MgIn2SiO6 (space group I4/m) | LDA | lattice parameter a 5.221 Å | c 7.143 Å | ρ 6.449 g/cm^3 | avg. NN distance r_NN 1.859 Å
orthorhombic Sn6S5Se (space group Amm2) | HSE06@PBE | calculated bandgap energy 0.53 eV
hexagonal CoNi4Cu5 (space group P-6m2), (0001) in-plane biaxial strain of -2.25%, no out-of-plane cell relaxation | PBE (remark: doubtful) | density of electronic states g(E) within roughly 0.2 eV on either side of the Fermi level 1.067 states/eV per atom | strain energy 16.57 meV/atom | average in-plane stress (tensile positive) -11.27 GPa
trigonal SrZn2Sb2 (space group P-3m1), at 2 gigapascals | PBEsol | volume 25.3 Å³/atom [experimental value: SrZn2Sb2 (P-3m1) at ambient pressure: volume = 27.06 Å³/atom (diffraction)]
Hf2TiS6, sheet, +1% biaxial strain in its plane | LDA | CBM depth below vacuum 5.81 eV
NbTa3Si4 (space group Pmm2) | PBE | density of electronic states g(E) within roughly 0.2 eV on either side of the Fermi level 0.367 states/eV per atom
tetragonal CsAgGe2Cl6 (space group P4/mmm) | MACE-MPA-0 (machine-learned potential) (remark: without LO-TO splitting) | highest-frequency Γ mode without LO–TO splitting 270 cm^-1
Fe2Pd (space group I4/mmm) | PBEsol | net magnetic moment μ 1.91 μB per atom
monoclinic Sn2Ge2SeTe3 (space group Cm), [001] axis strained uniaxially by +1.5% | r2SCAN | hole effective mass m_h* harmonically averaged over directions 0.282 m₀
Mg2Zn2STe3 (space group Pm), -0.8% biaxial strain in the (001) plane | PET-OMAD-S (machine-learned potential) | strain energy 0.863 meV/atom | average in-plane stress (tensile positive) -0.637 GPa
orthorhombic MgZr2O5 (space group Cmcm) | HSE06@PBE | calculated bandgap energy 6.42 eV
tetragonal PtNiSi (space group I-4m2) | optB88-vdW | density of electronic states g(E) within roughly 0.2 eV on either side of the Fermi level 0.500 states/eV per atom | average Fermi velocity 5.827 10⁵ m/s
Ga2Al4N3Sb3 (space group P3m1) | r2SCAN+rVV10 | enthalpy of formation -0.40 eV/atom
tetragonal KLaHf2Se6 (space group P4/mmm) | revPBE | volume 28.8 Å³/atom
cubic Os3Ga (space group Fm-3m) | LDA | density of electronic states g(E) within roughly 0.2 eV on either side of the Fermi level 1.025 states/eV per atom | average Fermi velocity 2.867 10⁵ m/s
rhombohedral AlGa3O6 (space group R3), biaxially strained by +2% in the (0001) plane | PBE+D3 | hole effective mass m_h* harmonically averaged over directions 1.737 m₀ | strain energy 10.28 meV/atom | average in-plane stress (tensile positive) 8.828 GPa
rhombohedral Ni3SO6 (space group R3) | PBEsol (remark: not the ground state) | net magnetic moment μ 0.60 μB per atom
ZrGe3O8 (space group C222) | PBEsol | calculated minimum vertical band gap 2.564 eV
hexagonal TaNbC2 (space group P-6m2), biaxially strained by -0.75% in the (0001) plane | PBE | strain along the (0001) plane normal 0.269 %
HgZnS2 (space group P3m1), -1.2% biaxial strain in the (0001) plane | LDA | lowest zone-center optical phonon frequency (negative if imaginary) 32.14 cm^-1
trigonal PbZnNCl (space group P3m1), biaxially strained by -3% in the (0001) plane | LDA | hole effective mass m_h* harmonically averaged over directions 1.028 m₀
H12CuGeN2O6 (space group P-1) | r2SCAN+D3(BJ) | net magnetic moment μ 0.05 μB per atom
trigonal Zn2SSe (space group P3m1), biaxially strained by +3% in the (0001) plane | PBE | lattice parameter a 4.067 Å | c 6.377 Å | ρ 4.396 g/cm^3 | avg. NN distance r_NN 2.418 Å | minimum first-shell coordination distance d_min of S 2.367 Å | longest S bond length in the first coordination shell 2.445 Å
tetragonal TiVO4 (space group I-4m2) | PBEsol | density of electronic states g(E) within roughly 0.2 eV on either side of the Fermi level 0.517 states/eV per atom | degree of spin polarisation around E_F 89.01 % | highest spin magnetic moment among all atomic sites 0.900 μB